DFT results

La2SnO5 in Pbam, (100) surface, 9.8 Å film / PBEsol+D3 / computed direct gap E$_g$,dir 1.939 eV
HfCl$_2$Br$_2$ in P2/c, substitutional vanadium on the hafnium site, 1 out of 6 / HSE06+D3(BJ) / energy of substitution 3.34 eV
rhombohedral AlBiO$_3$, substitutional lithium on the aluminum site (Li$_{Al}$), 1 out of 8 / hybrid DFT (HSE06) / a-axis lattice constant 5.379 angstrom / c lattice constant 13.49 angstrom / ⟨d$_{NN}$⟩ (dopant site, 6-fold coordination) 2.142 angstrom / relative change in volume per atom 1.312 %
Pb$_4$CaTe$_2$Se$_3$ in Cm / hybrid DFT (HSE06) / mixing energy relative to CaPb$_4$Te$_5$ and CaPb$_4$Se$_5$ in the I4/m structure 21.72 meV per atom
GaIrBaO$_6$ in P312 / hybrid DFT (HSE06) (remark: doubtful) / computed band gap E$_g$ 1.01 eV
Ti11MoSe16 in Pm / DFT (r2SCAN) / a-axis lattice constant 9.760 angstrom / cell parameter along the b axis 7.167 angstrom / c lattice constant 9.866 angstrom
In$_8$Te$_2$Se$_3$S$_3$ in Pm, neutral sulfur monovacancy (V$_{S}$) (site 3 of 3), periodic cell with 32 atoms / r2SCAN+D3(BJ) / average outward breathing displacement of the defect's nearest neighbours -0.222 angstrom / maximum host-atom displacement 0.583 angstrom
In$_2$NAs in Pmc2$_1$, neutral indium monovacancy (V$_{In}$) (site 1 of 2), 32-atom host supercell, chemical potentials taken from the elemental phases / DFT (PBEsol) / defect formation energy 3.17 eV
FeTa2O6 in C2/m, (010) surface, 7.5 Å film / SOGGA (remark: doubtful: it includes the strain energy of another functional's geometry) / surface energy γ 0.89 J/m2
Sn$_2$Ti$_6$O in Fm-3m / BEEF-vdW / density of states within about 0.2 eV of the Fermi energy 1.284 states/eV per atom
Al$_3$Cu$_2$Ag$_2$ in R3m / DFT (r2SCAN) / a-axis lattice constant 2.834 angstrom / c lattice constant 45.08 angstrom
Rb2BaSn2Se4 in C2/m, (100) surface, 8.1 Å film / DFT (r2SCAN) / surface energy γ 0.18 J/m2
Al$_7$GaP$_7$As in Cm / GFN1-xTB (tight binding) / VRH shear modulus G 36.92 GPa / E$_{VRH}$ 94.00 GPa / Poisson's ratio (Voigt–Reuss–Hill average) 0.273 / Vickers hardness H$_V$ from an empirical formula 5.576 GPa
ZrHf$_2$Ba$_3$O$_9$ in P-3m1, substitutional sulfur on the oxygen site (S$_{O}$) (next to 1 Hf and 1 Zr), 1 out of 18 / DFT (r2SCAN) (remark: doubtful) / energy of substitution 3.71 eV
CoCu$_2$Sr$_2$O$_2$Se$_2$ in I4/mmm / DFT (PBEsol) / a-axis lattice constant 3.878 angstrom / c lattice constant 19.15 angstrom / density 6.355 g cm⁻³ / average nearest-neighbor distance 2.319 angstrom / shortest interatomic distance 1.939 angstrom; vs experimental value: a = 4.049, c = 18.357 Å (298 K, diffraction)
hexagonal YH$_3$O$_3$(10-10), slab thickness = 10.8 Å / N12-SX / VBM depth below vacuum 6.69 eV
AlIn$_2$PSb$_2$ in I-4m2 / hybrid DFT (HSE06) / V/N 29.8 A^3/atom
trilithium niobate (Li$_3$NbO$_4$) in Pmn2$_1$, (1 1 0) surface plane, slab thickness = 8.5 Å / hybrid DFT (HSE06) / computed band gap E$_g$ 6.57 eV
TaHfSSe$_3$ in P3m1, substitutional bromine on the sulfur site (Br$_{S}$), 1 out of 4 / r2SCAN+D3(BJ) (remark: doubtful: the average over energy may be far from the value at the Fermi level itself, and can even change the other way) / density of states within about 0.4 eV of the Fermi energy 0.289 states/eV per atom
Zn$_4$AgBa$_5$ in P4/mmm / DFT (PBEsol) / ΔH$_f$ -0.14 eV/atom
VNb$_2$C$_2$ in C2/m / optB88-vdW / density of states within about 0.2 eV of the Fermi energy 0.456 states/eV per atom
Ti2Au2AlIn in Amm2 / DFT (PBEsol) / K$_0$ 137 GPa
Al$_6$CuCo$_5$ in Cmmm, substitutional manganese on the cobalt site (Mn$_{Co}$) (site 3 of 3), with 20% manganese / BEEF-vdW / density of states within about 0.4 eV of the Fermi energy 0.540 states/eV per atom / spin polarization near E$_F$ 5.89 % / net spin magnetization integrated over the cell 0.431 Bohr magnetons / largest on-site spin moment 0.289 Bohr magnetons
AlTlPo$_2$(1 0 1) in I4/mcm, slab thickness = 10.7 Å / hybrid DFT (HSE06) / average nearest-neighbor distance 2.842 angstrom / geometric slab thickness excluding atomic radii 9.602 angstrom / shortest interatomic distance 2.564 angstrom